First-principles data

- tetragonal Ca₂GeSiSr₂ [No. 115]: r2SCAN meta-GGA (remark: doubtful) conduction-band effective mass 0.52 m₀
- rhombohedral Mg₃Se₇Zn₄ [No. 160]: DFT (PBEsol) average volume per atom 23.9 Å³/atom
- As2S2Se [R-3m]: r2SCAN+D3(BJ) ΔE_f -0.09 eV atom⁻¹
- Cs2MgSnS4 [I-42m]: WC ΔE_f -1.17 eV atom⁻¹
- La₂O₇Zr₂ pyrochlore, -1.2% equibiaxial strain in (111): RS-DDH calculated lowest direct bandgap 6.168 eV
- tetragonal GeNbTa [No. 129]: r2SCAN meta-GGA average DOS within approximately ±0.2 eV of the Fermi level 0.485 states/eV per atom
- orthorhombic HfO₈Ti₃ [No. 71], +0.8% uniaxial strain parallel to [100]: r2SCAN+D3(BJ)-ATM hole effective mass m_h* harmonically averaged over directions 2.106 m₀, E_strain 0.865 meV/atom, σ (uniaxial, tension positive) 3.171 GPa
- C7H13ClN2O5 [P21/c], +3.6% shear strain between [001] and [010]: rVV10 conduction-band effective mass 3.64 m₀
- SC16 AsGa: PET-OMat-S (machine-learned potential) average volume per atom 21.9 Å³/atom [measured: AsGa (F-43m): volume = 22.59 Å³/atom (diffraction)]
- Cs3FeO4 [I4/mmm]: LAK (remark: doubtful: it includes the strain energy of another functional's geometry) ΔE_f -1.46 eV atom⁻¹
- cubic AgNi₄Se₈ [No. 216], +2.4% uniaxial strain parallel to [111]: r2SCAN meta-GGA average volume per atom 20.4 Å³/atom
- trigonal Nb₂Pt₃S₆Se₄ [No. 156]: DFT-LDA calculated bandgap 0.00 eV
- rhombohedral Ca₄Se₅Zn [No. 166]: r2SCAN meta-GGA ΔE_f -1.93 eV atom⁻¹
- LaSnO2Br [I4mm]: HSE06 hybrid DFT calculated lowest direct bandgap 3.595 eV
- orthorhombic H₂OSe [No. 29]: rev-vdW-DF2 average volume per atom 12.2 Å³/atom
- rhombohedral C₂FeN₃Ti₄ [No. 160]: r2SCAN meta-GGA R at 589 nm 48.89 %, refractive index at a wavelength of 589 nm 3.295, imaginary refractive index (589 nm) 2.710, refractive index at a wavelength of 193 nm 1.974, imaginary refractive index (193 nm) 2.063